First-principles data

Crystal; Symmetry; Case; Theory; Remark; Result; experimental value
V₅W₃Re₁₀Al₂; I4/mmm; (001) facet; r2SCAN; -; surface energy 3.52 J/m²; -
Ti10Hg7N6; P2/m; -; r2SCAN; -; volume 14.9 Å³ per atom; -
Ca₂HfGeO₆; P2₁/c; -; HSE06; -; calculated band gap 6.29 eV; -
Cs₂SiSb₂; C2/c; -; r2SCAN+rVV10; -; calculated band gap 0.89 eV; -
Mn3(BO3)2; Pnnm; -; HSE06; -; volume 10.4 Å³ per atom; volume 10.35 Å³/atom (diffraction)
YAl₃C₃; Pnma; (100) facet; r2SCAN+rVV10; may be polar; surface energy 2.17 J/m²; -
Ba2OsO6; Fm-3m; -; PBEsol; -; bulk modulus 64 GPa; -
Yb₆Nb₁₃C₁₈; R3̄; -; LDA; -; "density 9.41 g/cm³; energy above competing phases -17 meV/atom; states at Fermi level 0.38 per eV per atom"; -
Cs₈Li₅Cu₃Te₈; P222; -; HSE06+D3; -; magnetic moment 0.00 μB per atom; -
NiPdAl2; Fm-3m; -; r2SCAN; -; "shear modulus 64 GPa; Young's modulus 170 GPa"; -
Ba₄CoNb₃O₁₂; R3̄m; -; r2SCAN; -; volume 13.8 Å³ per atom; -
Tl2Ge2O5; C2; carriers: electrons; HSE06 with spin-orbit coupling where it matters, over all directions; -; electron effective mass 1.09 electron masses; -
Ga₂GeSe; I4̄2d; -; HSE06; -; calculated band gap 1.19 eV; -
Na₂MgNb₄O₈; P2/m; -; r2SCAN; -; formation energy -2.59 eV per atom; -
ordered Hf₀.₅Zr₀.₅Ni₃; P6₃/mmc; -; r2SCAN; -; "shear modulus 93 GPa; Young's modulus 242 GPa"; -
Mg₂Zn; Ibam; (121) facet; r2SCAN; -; work function 3.78 eV; -
Pt₂Ti₃Mo₂N₄; P3̄m1; -; r2SCAN; -; bulk modulus 281 GPa; -
RbK3Lu3HfO7N; Pmn21; -; r2SCAN; -; magnetic moment 0.00 μB per atom; -
bcc chromium metal; -; (100) facet; r2SCAN; -; surface energy 2.42 J/m²; Cr (bcc, Im-3m): mean surface energy 2.2 J/m²
HgIn₂SnSe₂S₄; I4₁/amd; -; r2SCAN+rVV10; -; magnetic moment 0.00 μB per atom; -
Li₄NiSn₄O₁₂; I2₁2₁2₁; -; r2SCAN; -; bulk modulus 97 GPa; -
Bi2MgTe4; C2/m; -; r2SCAN+rVV10; -; volume 33.5 Å³ per atom; -
Ca₁₀CoCr₉O₃₈(O₂); C2; -; r2SCAN+U; -; "largest atomic moment 2.63 μB; magnetisation 0.04 T; lead of parallel spins over the best other order 8 meV per magnetic atom"; -
Sr₂BiScO₆; P2₁/c; -; r2SCANh; -; magnetic moment 0.00 μB per atom; -